Calculated properties

r2SCAN run on Mg2TiF6 (P4_2/mnm) finished: formation energy from the elements = -3.59 eV per atom
r2SCAN run on Li4SeO5 (C2/c) finished: formation energy from the elements = -1.73 eV per atom
HSE06 run on AgFe3Se5 (P1) finished: formation energy from the elements = -0.40 eV per atom
r²SCAN+D4 run on POCl3 (P2_1/c) finished: formation energy from the elements = -1.25 eV per atom; vs expt.: POCl3 (phase not stated): formation enthalpy -628.9 kJ/mol (298 K)
r2SCAN run on AcPtAl (P2_13) finished: formation energy from the elements = -1.11 eV per atom
r2SCAN run on YMg2Ni9 (R-3m) finished: formation energy from the elements = -0.23 eV per atom
r2SCAN run on C49 hafnium digermanide finished: formation energy from the elements = -0.48 eV per atom
r²SCAN+rVV10 run on KAsTe2 (R-3m) finished: formation energy from the elements = -0.47 eV per atom
r2SCAN run on Sc3BePb (Pm-3m) finished: formation energy from the elements = -0.13 eV per atom
r²SCAN+rVV10 run on Sc2ZrAs2Se2 (R-3m) finished: formation energy from the elements = -1.56 eV per atom
r²SCAN+rVV10 run on LaZrN2I (Cmcm) finished: formation energy from the elements = -1.70 eV per atom
PBE run on Cs3Cr2I3Br6 (R3m) finished: formation energy from the elements = -1.15 eV per atom
r2SCAN run on CsV3Sn4Sb (P6/mmm) finished: formation energy from the elements = -0.18 eV per atom
r2SCAN run on HfMn4P2 (P4_2/mnm) finished: formation energy from the elements = -0.64 eV per atom
r2SCAN run on CaCuN (P4_2/mmc) finished: formation energy from the elements = -0.66 eV per atom
r²SCAN+U run on Li2CrCl4 (Cmmm) finished: formation energy from the elements = -1.74 eV per atom
r²SCAN+D3 run on TaNb2S6 (R-3m) finished: formation energy from the elements = -1.18 eV per atom
r²SCAN+rVV10 run on Tl2ReCl6 (Fm-3m) finished: formation energy from the elements = -1.16 eV per atom
r²SCAN+rVV10 run on BaNiO2 (Cmcm) finished: formation energy from the elements = -2.11 eV per atom
r2SCAN run on HgAl2Se4 (I-42m) finished: formation energy from the elements = -0.81 eV per atom
r²SCAN+U run on Sr2MnFeO5 (Ima2) finished: formation energy from the elements = -2.51 eV per atom
HSE06 run on glaserite-type Cs3NaMo2O8 finished: formation energy from the elements = -2.10 eV per atom; vs expt.: formation enthalpy -3000 kJ/mol for Cs3NaMo2O8 (glaserite type, powder, 298.15 K, solution calorimetry in 2 M HNO3)
r2SCAN run on Y2Pt3Be2 (Pbam) finished: formation energy from the elements = -1.02 eV per atom
r²SCAN+rVV10 run on RbCuZrSe3 (Cmcm) finished: formation energy from the elements = -1.33 eV per atom
r2SCAN run on GdTa2BeB5 (P6_3/mmc) finished: formation energy from the elements = -0.73 eV per atom
r2SCAN run on Be4ReN5 (I-4) finished: formation energy from the elements = -0.79 eV per atom
r²SCAN+rVV10 run on Tl3Be2Br11 (C2) finished: formation energy from the elements = -0.78 eV per atom
r²SCAN+U run on chromium trifluoride (P6/mmm) finished: formation energy from the elements = -3.02 eV per atom; vs expt.: CrF3 (R-3c): formation enthalpy -1159 kJ/mol, or -3.003 eV/atom (298 K)
r²SCAN+D4 run on TaTeSe (Pmma) finished: formation energy from the elements = -0.67 eV per atom
r2SCAN run on alpha-MgH2 (P42/mnm) finished: formation energy from the elements = -0.27 eV per atom; vs expt.: formation enthalpy -76.1 kJ/mol (298 K)
PBE run on Rb2HoIO6 (Fm-3m) finished: formation energy from the elements = -1.61 eV per atom
r2SCAN run on ScRe3OsSi2 (P2/m) finished: formation energy from the elements = -0.48 eV per atom